DFT results

| compound | space group | functional | volume [Å³ per atom] | experiment |
|---|---|---|---|---|
| CuDySi | P63/mmc | PBEsol | 18.1 | volume = 18.40 Å³/atom (diffraction) |
| VAg3Se4 | P-43m | AM05+U | 28.3 | - |
| Sc2BiSbTe6 | Cm | rev-vdW-DF2 | 32.0 | - |
| HgCdMg4Se6 | P1 | MACE-MPA-0+D3(BJ) (machine-learned potential) | 27.1 | - |
| AgPt | P-3m1 | r²SCAN | 16.1 | - |
| Ru3Pt2CuAl2 | P4/mmm | r²SCAN | 13.8 | - |
| Ca2La3Ir2 | C2/m | PBEsol | 28.8 | - |
| WVAsP | Pmn21 | SevenNet-0 (machine-learned potential) | 15.4 | - |
| RuTiSr2O6 | Fm-3m | HSE06 | 11.9 | - |
| Bi3Sr2Ba2LiO12 | Fmmm | PBEsol | 14.8 | - |
| FeCo4Pd2Pt3 | Pmm2 | PET-OMat-S (machine-learned potential) | 13.5 | - |
| PtRuW2 | I4/mmm | r2SCAN+SOC | 14.9 | - |